Computed values

r2SCAN gives Ba3CaCu5Ag (P21/m) an energy of formation of -0.04 eV/atom. HSEsol gives ordered AgInTe0.0625SeS0.9375 (P1) a calculated band gap of 1.14 eV. r2SCAN+U+rVV10 predicts that the YCu2O4 (001) surface (C2/c) has a surface energy of 1.88 J/m2. r2SCAN+U+rVV10 predicts that the (11-1) surface of TiVO4(OH) (Cc) has a surface energy of 0.74 J/m2. r2SCAN+rVV10 gives SbAs3O6 (P4332) a density of 4.50 g/cm³, an energy above competing phases of 10 meV/atom and a cohesive energy of 4.24 eV/atom. r2SCAN predicts that Ba3In6Al6Si6O32F2 (P-1) has a bulk modulus of 92 GPa. PBEsol gives the (112) surface of IrPt3Si2 (P-4m2) a work function of 5.15 eV. revTPSS predicts that Zr3O (P6222) has a volume of 17.7 Å³/atom. Experiment gives Zr3O (R-3c) a volume of 17.83 Å³/atom (diffraction).